DFT results

| Crystal | Space group | Case | Method | Remark | Result | expt. |
|---|---|---|---|---|---|---|
| orthorhombic ordered Ta<sub>0.5</sub>Nb<sub>0.5</sub>Bi | Pmm2, no. 25 | +2% (010) biaxial strain | r2SCAN | - | average of the two in-plane principal stresses (tension taken as positive) 2.007 GPa | - |
| tetragonal InCd<sub>2</sub>NaS<sub>4</sub> | I-42m, no. 121 | - | PET-MAD-S 1.6 (machine-learned potential) | - | V/N 26 Å3/atom | - |
| rhombohedral ZnCAs<sub>2</sub> | R-3m, no. 166 | - | HISS | - | theoretical E<sub>gap</sub> 0.0 eV | - |
| orthorhombic Ta<sub>2</sub>O<sub>5</sub> (tantalum pentoxide) | Cmmm, no. 65 | under +3.6% shear between [100] and [010] | PBEsol | doubtful | average κ<sub>L</sub> at 300 K 11.64 W/(m·K); Tr(κ<sub>L</sub>)/3 at 300 K with zero isotopic mass variance 11.64 W/(m·K) | Ta2O5 (phase not stated): thermal conductivity 0.12 W/(m K) (cross-plane, 0.5-2.0 um sputtered film on silicon) |
| Ga2NP | P3m1 | +2.4% biaxial strain in the (10-10) plane | PET-OMat-S (machine-learned potential) | - | total energy per atom referenced to zero strain 12.01 meV/atom; average of the two in-plane principal stresses (tension taken as positive) 4.799 GPa | - |
| TiWS2Te2 | P-6m2 | +1% uniaxial strain along [11-20] | LDA | - | highest spin moment of any atom 0.163 Bohr magnetons | - |
| monoclinic ordered InP<sub>0.25</sub>As<sub>0.75</sub> | C2/m, no. 12 | - | r2SCAN | - | In–neighbour distance averaged over the 6 closest atoms 2.820 angstrom | - |
| Ni3In | Pm-3m | - | SevenNet-0 (machine-learned potential) | - | formation enthalpy -0.1 eV atom⁻¹ | Ni3In (P63/mmc): formation enthalpy -47.1 kJ/mol (at 298 K) |
| orthorhombic SnMn<sub>2</sub>S<sub>4</sub> | Cmmm, no. 65 | - | AM05 | - | theoretical E<sub>gap</sub> 0.2 eV | - |
| tetragonal SnAl<sub>2</sub>Se | I-42d, no. 122 | +2% (110) biaxial strain | r2SCAN | - | V/N 28 Å3/atom | - |
| tetragonal ZnMoNb<sub>2</sub> | P4/mmm, no. 123 | - | PET-OMat-S (machine-learned potential) | - | V/N 17 Å3/atom | - |
| Ni3PdZn4As4 | P-43m | - | PBEsol+DMFT | - | largest persistent d-electron local moment in the paramagnet 0.030 Bohr magnetons; largest instantaneous d-electron local moment 0.949 Bohr magnetons; effective mass enhancement 1.135 | - |
| Na2SrPbBr6 | R3 | - | DD-r2SCANH | - | theoretical E<sub>gap</sub> 6.2 eV | - |
| BaAgSeF | P4/nmm | +2% uniaxial strain along [100] | HSE06 | without LO-TO splitting | highest optical phonon frequency at Γ 258 cm^-1 | - |
| tetragonal Hg<sub>2</sub>AgBSe<sub>4</sub> | I-4, no. 82 | +0.8% (001) biaxial strain | r2SCAN | without LO-TO splitting | highest optical phonon frequency at Γ 526 cm^-1 | - |
| rhombohedral LaPO<sub>3</sub> | R3m, no. 160 | - | HSE06 | - | theoretical direct gap E<sub>g</sub>,dir 5.033 eV | - |
| AlB3N4 | P-4m2 | +3.6% biaxial strain in the (001) plane | SG4 | - | V/N 7 Å3/atom | - |
| NiAs-type scandium monotelluride | P6<sub>3</sub>/mmc, no. 194 | - | HSE06 | without LO-TO splitting | highest optical phonon frequency at Γ 216 cm^-1 | - |
| rhombohedral ZrSe<sub>2</sub> (zirconium diselenide) | R-3m, no. 166 | at the lattice parameters of ZrS<sub>2</sub> | r2SCAN+D3(BJ) | without LO-TO splitting | highest optical phonon frequency at Γ 286 cm^-1 | - |
| Zr2InSn | P4/mmm | - | SG4 | - | V/N 21 Å3/atom | - |
| trigonal CaSrNI | P-3m1, no. 164 | - | SG4 | - | minimum optical phonon frequency ω<sub>min</sub> at the Γ point (imaginary modes negative) 49.42 cm^-1; orientationally averaged electronic relative permittivity ε<sub>r</sub>,∞ 5.918; static refractive index n(0) averaged over directions 2.433; birefringence n<sub>∥</sub> − n<sub>⊥</sub> relative to the optic axis 0.017 | - |
| hexagonal LiCsS | P-6m2, no. 187 | - | PBEsol | without LO-TO splitting | highest optical phonon frequency at Γ 363 cm^-1 | - |
| rhombohedral HgCs<sub>2</sub>Rb<sub>2</sub>P<sub>2</sub> | R-3m, no. 166 | - | PBEsol | without LO-TO splitting | highest optical phonon frequency at Γ 321 cm^-1 | - |
| tetragonal Ni<sub>4</sub>Pt<sub>2</sub>PdCoGe<sub>2</sub>Si<sub>2</sub> | I4mm, no. 107 | - | PBEsol | - | bulk modulus B 214 GPa | - |